Calculated properties

DFT-HSE06 run on Ba2PdS (R-3m) finished: lattice parameter a = 4.552 Å, c-axis length = 22.76 Å, mass density = 5.039 g/cm3, mean distance to the closest neighbouring atom = 3.225 Å
r2SCAN+D3(BJ) run on C4H6Cl10Si4 (P-1, No. 2), under 2 GPa finished: lattice parameter a = 5.884 Å, b = 7.875 Å, c-axis length = 8.650 Å, mass density = 2.200 g/cm3, mean distance to the closest neighbouring atom = 1.612 Å, distance from hydrogen to the closest atom in its first coordination shell = 1.092 Å [experiment: C4H6Cl10Si4 (P-1): a = 6.19, b = 8.397, c = 9.041 Å (single crystal, 293 K, single-crystal X-ray diffraction, on the paper's own axes)]
DFT-r2SCAN run on MgPbSe2 (P4/mmm, No. 123) finished: lattice parameter a = 4.174 Å, c-axis length = 5.896 Å, mass density = 6.295 g/cm3, mean distance to the closest neighbouring atom = 2.948 Å
DFT-r2SCAN run on AgCuIn (P-6m2, No. 187), under 6 GPa finished: lattice parameter a = 4.531 Å, c-axis length = 10.94 Å, mass density = 9.773 g/cm3, mean distance to the closest neighbouring atom = 2.626 Å, distance from indium to the closest atom in its first coordination shell = 2.616 Å, largest In–ligand distance in the first coordination shell = 3.007 Å
DFT-HSE06 run on LiCd2GaSe3S (Cm, No. 8), ordered, space group Cm, 67% unlike pairs finished: lattice parameter a = 8.430 Å, b = 8.425 Å, c-axis length = 7.072 Å, mass density = 4.669 g/cm3, mean distance to the closest neighbouring atom = 2.431 Å
DFT-r2SCAN run on Pb3Ge5Se2Te6 (Cm, No. 8), uniaxially strained by +1% along [100] finished: lattice parameter a = 8.002 Å, b = 4.275 Å, mass density = 6.607 g/cm3, mean distance to the closest neighbouring atom = 2.807 Å, distance from germanium to the closest atom in its first coordination shell = 2.555 Å, largest Ge–ligand distance in the first coordination shell = 3.518 Å
DFT-PBEsol run on Ti3VCo4 (P4/mmm, No. 123) finished: lattice parameter a = 2.927 Å, c-axis length = 11.61 Å, mass density = 7.186 g/cm3, mean distance to the closest neighbouring atom = 2.521 Å
DFT-HSE06 run on Li4Ba2SrCaP4 (C2/m, No. 12), uniaxially strained by -0.75% along [100] finished: lattice parameter a = 17.81 Å, b = 4.422 Å, c-axis length = 7.653 Å, mass density = 3.372 g/cm3, mean distance to the closest neighbouring atom = 2.751 Å, distance from lithium to the closest atom in its first coordination shell = 2.510 Å
DFT-r2SCAN run on Zr5N4 (R-3m, No. 166), under 5 GPa finished: lattice parameter a = 3.218 Å, c-axis length = 39.59 Å, mass density = 7.188 g/cm3, mean distance to the closest neighbouring atom = 2.263 Å, distance from nitrogen to the closest atom in its first coordination shell = 2.239 Å, largest N–ligand distance in the first coordination shell = 2.300 Å
DFT-r2SCAN run on Sc2MnC2 (C2/m) finished: lattice parameter a = 10.33 Å, b = 4.682 Å, c-axis length = 6.230 Å, mass density = 4.260 g/cm3, mean distance to the closest neighbouring atom = 1.989 Å, angle between the a and c axes of the conventional cell = 119.1 °
DFT-PBEsol run on Sc2IrZn (Fm-3m, No. 225) finished: lattice parameter a = 6.473 Å, mass density = 8.511 g/cm3, mean distance to the closest neighbouring atom = 2.803 Å
DFT-r2SCAN run on CoNiAl12 (P-1, No. 2), uniaxially strained by -1.2% along [001] finished: lattice parameter a = 5.327 Å, b = 5.485 Å, c-axis length = 8.023 Å, mass density = 3.506 g/cm3, mean distance to the closest neighbouring atom = 2.528 Å, distance from aluminum to the closest atom in its first coordination shell = 2.431 Å